Computed values

At the vdW-DF-cx level, ZrMoN2 (P-6m2) (biaxial ε_∥ = +1%, (0001) plane) shows a theoretical band gap of 0.00 eV.
At the DFT-PBEsol level, Pb4Mg2Se4TeS (Amm2) shows a volume of 26.7 Å³ per atom.
According to RPBE, Pb2FeNbO6 (Pmm2) (magnetic ordering: ferromagnetic) has a magnetic moment of 0.44 μB per atom.
At the DFT (r2SCAN) level, CoGeO3 (C2/c) (spins ferromagnetic) shows a lattice constant a of 9.681 Å, a lattice constant b of 9.023 Å, a lattice constant c of 5.146 Å, a density of 5.417 g/cm³ and a β of the conventional cell of 101.6 °. As measured, CoGeO3 (monoclinic pyroxene, C2/c) has a = 9.662, b = 8.993, c = 5.17 Å (300 K, powder XRD, on the paper's own axes).
According to DFT (r2SCAN), TaSbO5 (I4mm) has a volume of 18.4 Å³ per atom.
At the DFT-PBEsol level, BaHfTi2O7 (Imma) (at p = 16 GPa) shows a theoretical smallest direct gap of 2.607 eV.
At the DFT-PBE level, Mg3SSe2 (Imm2) shows an elastic Debye temperature of 280.8 K.
According to r2SCAN+D3(BJ), α-SnO (P4/nmm) (+1.2% biaxial strain in the (001) plane) has an energy relative to the unstrained cell of 2.556 meV/atom and a mean in-plane stress, positive in tension of 2.214 GPa.
According to Stillinger-Weber (force field), Cd2Hg2S3Se (Cm) (remark: without LO-TO splitting) has a highest zone-center phonon of 364 cm⁻¹.
According to DFT (r2SCAN), HfNbNO3 (P21) (biaxial ε_∥ = -0.5%, (001) plane) has a volume of 11.1 Å³ per atom.
At the DFT-PBE level, 6H-GeC (P63mc) (input structure: variant 2 in space group P63mc) shows a theoretical smallest direct gap of 3.464 eV.
According to DFT-PBEsol, Al4PSbAs2 (I-4) (biaxial ε_∥ = +0.8%, (110) plane) (remark: doubtful) has an electron effective mass of 0.28 electron masses.
At the DFT (LDA) level, CdZnSe2 (Cm) shows a hole mass (harmonic mean over directions) of 0.170 m_e.
According to MACE-MPA-0 (machine-learned potential), CdMn2Te3 (P3m1) has a bulk modulus of 41 GPa.
According to TPSS, YLuO3 (Pm-3m) has an electron effective mass of 0.54 electron masses.
According to PBEsol0, gray tin (Sn) has a theoretical smallest direct gap of 0.497 eV. In experiments on it, the band gap is 0.0 eV (α, 300 K).
At the MACE-MPA-0 (machine-learned potential) level, a two-dimensional structure of In2SeS shows a formation energy of -0.48 eV per atom.
According to PBE+D3(BJ), NbPt2S2Te4 (P3m1) has a lattice constant a of 3.795 Å, a lattice constant c of 16.25 Å, a density of 8.667 g/cm³, a mean distance to the nearest neighbour of 2.607 Å, a shortest distance from S to its first shell of neighbours of 2.485 Å and a longest distance from S to its first shell of neighbours of 2.534 Å.
According to DFT (r2SCAN), TiTaSi4 (F222) has a volume of 14.2 Å³ per atom.
According to DFT-PBEsol, Ta3V (P2/m) (biaxial ε_∥ = -1.6%, (001) plane) has a longest distance from Ta to its first shell of neighbours of 3.359 Å and a strain normal to the (001) plane of 1.844 %.
According to DFT-PBE, Li2MnFeO4 (P2) (biaxial ε_∥ = -1.5%, (001) plane) has a volume of 9.0 Å³ per atom.
At the DFT (r2SCAN) level, a sheet of In5GaTe6 shows a theoretical band gap of 1.76 eV.
At the DFT (r2SCAN) level, Ta3Si4As2 (C222) (remark: doubtful: it includes the strain energy of another functional's geometry) shows a formation energy of -0.30 eV per atom.
According to PBE+D3, a two-dimensional structure of CdSnO2 has a theoretical smallest direct gap of 2.365 eV.
At the DFT (r2SCAN) level, TiAs (Fm-3m) (-3% biaxial strain in the (001) plane) shows a volume of 16.4 Å³ per atom.
At the DFT (LDA) level, beta-LiPb (Pm-3m) shows a bulk modulus of 41 GPa.
At the r2SCAN+D3(BJ) level, anatase IrO2 (I41/amd) shows a density of states within about 0.2 eV of the Fermi level of 0.573 states/eV per atom and an energy relative to the rutile structure of 332.0 meV/atom.
According to MACE-MPA-0 (machine-learned potential), anti-Ruddlesden-Popper Sr4Sb2O (I4/mmm) (remark: without LO-TO splitting) has a highest zone-center phonon of 258 cm⁻¹.
At the DFT-PBEsol level, Ba2ZrTiO6 (Pmm2) (-1% biaxial strain in the (001) plane) shows an electron effective mass of 0.70 electron masses.
At the DFT-PBEsol level, NbCd (Pmma) (-0.5% biaxial strain in the (001) plane) shows a density of states within about 0.2 eV of the Fermi level of 0.771 states/eV per atom, a mean Fermi velocity of 3.890 10⁵ m/s, an energy relative to the unstrained cell of 1.000 meV/atom and a mean in-plane stress, positive in tension of -1.334 GPa.
According to PET-OMAD-S (machine-learned potential), t-HfO2 ([001] axis strained uniaxially by -2%) has a volume of 10.7 Å³ per atom. As measured, unstrained HfO2 (P21/c) has a volume of 11.53 Å³/atom (diffraction).
According to DFT-PBEsol, TaMoN (P4/nmm) has a lattice constant a of 3.068 Å, a lattice constant c of 7.752 Å, a density of 13.24 g/cm³ and a mean distance to the nearest neighbour of 2.169 Å. Experiment gives TaMoN (P4/nmm) a = 3.081, c = 7.8 Å (diffraction).